First-principles data

HSE06 hybrid DFT run on YNi2Zn3 (P6/mmm, No. 191) finished: density of states within about 0.4 eV of the Fermi level = 0.447 states/eV per atom
r2SCAN meta-GGA run on Ca4IrO6 (R-3c), Bi substituting for Ir, 1 in 4 (remark: doubtful) finished: substitution energy = 0.76 eV
rVV10 run on MgAl2Se4 (R-3m), sheet, 2 layers finished: cleavage energy = 0.30 J/m²
BLYP run on NiAg2Cu2Ir2 (Cm, No. 8) (remark: doubtful: it includes the strain energy of another functional's geometry) finished: energy of mixing from NiAg2Cu4 and NiAg2Ir4 in the Cm structure = 64.02 meV/atom
r2SCAN+rVV10 run on MoO3-II (P21/m) finished: lattice constant a = 3.906 Å, lattice constant b = 3.677 Å, lattice constant c = 7.072 Å; vs experimental value: a = 3.954, b = 3.687, c = 7.095 Å (on the paper's own axes)
HSE06 hybrid DFT run on CaMg6ZnO8 (P4/mmm, No. 123) finished: calculated widest gap near the Fermi level = 4.510 eV, calculated gap between filled and empty levels = 4.510 eV
r2SCAN meta-GGA run on Zr6Bi2As (P31m, No. 157), hafnium incorporated on the zirconium sublattice (Hf_Zr) (11-fold site), on 1 of 18 sublattice sites finished: density of states within about 0.4 eV of the Fermi level = 0.763 states/eV per atom
HSE06 hybrid DFT run on Zr3N2 (R3m), (11-20) surface, 9.6 Å film finished: work function = 3.22 eV
r2SCAN meta-GGA run on SrI2(010) surface (Pbca, No. 61), slab thickness = 7.6 Å finished: electron affinity = 2.60 eV
GAM run on TiMnRhGe, slab cut parallel to the (110) plane, approximately 13 Å thick, with Pb on the outermost Ge sites (remark: doubtful) finished: work function = 3.86 eV
HISS run on Y2ScZn (P4mm, No. 99), lutetium incorporated on the yttrium sublattice (Lu_Y) (next to 1 Sc, 8 Y and 4 Zn), on 1 of 16 sublattice sites finished: density of states within about 0.4 eV of the Fermi level = 0.794 states/eV per atom
DFT (PBEsol) run on Sb3Te2 (R-3m, No. 166) finished: volume = 30.3 Å³ per atom
MACE-MPA-0 (machine-learned potential) run on LaPdAgSn2 (P4/nmm, No. 129) finished: volume = 24.0 Å³ per atom
rigid-ion Morse (force field) run on Sr2CaO3 (P-3m1, No. 164) finished: lowest optical phonon at the zone centre (negative if imaginary) = 110.4 cm⁻¹
rVV10 run on HfNb2Te6 (C2/m, No. 12), two-dimensional structure, 2-layer finished: density of states within about 0.2 eV of the Fermi level = 0.672 states/eV per atom
HSE06 hybrid DFT run on Ba3W2O9 (R-3c), Te substituting for W, 1 in 4 finished: calculated widest gap near the Fermi level = 5.141 eV, calculated gap between filled and empty levels = 5.141 eV
revTPSS run on NiCu2Zn3 (P4/mmm, No. 123) finished: density of states within about 0.4 eV of the Fermi level = 0.340 states/eV per atom
SCAN run on Pt3RhAl4 (Im-3m, No. 229) finished: volume = 13.7 Å³ per atom
r2SCAN+D3(BJ) run on ordered PtS0.8Se1.2 (P-3m1, No. 164), neutral selenium on the platinum site (Se_Pt) (site 1 of 3), 45-atom simulation cell, with respect to the elemental phases finished: formation energy = 1.89 eV
r2SCAN meta-GGA run on Co2Pt2Cu(110) surface (Imm2, No. 44), slab thickness = 6.4 Å finished: work function = 5.16 eV
DFT (PBEsol) run on Be2ZnCdSTe3 (C2, No. 5) finished: electron effective mass = 0.24 electron masses
r2SCAN+SOC run on Sc3AgRh2Ge3 (Amm2) finished: volume = 17.0 Å³ per atom
PBEsol+SOC run on UV2 (Fd-3m, No. 227), neutral vanadium-site vacancy (v_V), 24-atom host supercell (remark: doubtful: the average over energy may be far from the value at the Fermi level itself, and can even change the other way) finished: density of states within about 0.4 eV of the Fermi level = 1.840 states/eV per atom
GAM run on Y2PTe (R-3m, No. 166), neutral yttrium self-interstitial (Y_i), 28-atom host supercell finished: density of states within about 0.4 eV of the Fermi level = 0.402 states/eV per atom
AM05 run on MgZnSiO4 (Imma, No. 74) finished: electron effective mass = 0.34 electron masses
r2SCAN+rVV10 run on Co2Al3Si (Fd-3m), neutral C interstitial, 24-atom cell finished: density of states within about 0.4 eV of the Fermi level = 0.439 states/eV per atom
DFT (PBEsol) run on GdCu2In, slab cut parallel to the (110) plane, approximately 9 Å thick, with Lu on the outermost Gd sites finished: magnetic moment = 0.90 μB per atom
HSE06 hybrid DFT run on Fe5Co3PtNi(110) surface (P4mm, No. 99), slab thickness = 3.8 Å finished: magnetic moment = 2.34 μB per atom
rVV10 run on TeSe2 (C2), sheet, 5 layers finished: electron affinity = 4.45 eV
MN15-L run on MoP2 (Cmc2_1, No. 36), indium incorporated on the molybdenum sublattice (In_Mo), doped with 12.5% indium finished: density of states within about 0.4 eV of the Fermi level = 0.229 states/eV per atom
DFT (PBEsol) run on Y5Pd4Ga(110) surface (P4/mmm, No. 123), slab thickness = 9.8 Å finished: density of states within about 0.2 eV of the Fermi level = 0.624 states/eV per atom
r2SCAN+SOC run on La2RuAgC (P4/mmm, No. 123) finished: density of states within about 0.4 eV of the Fermi level = 0.494 states/eV per atom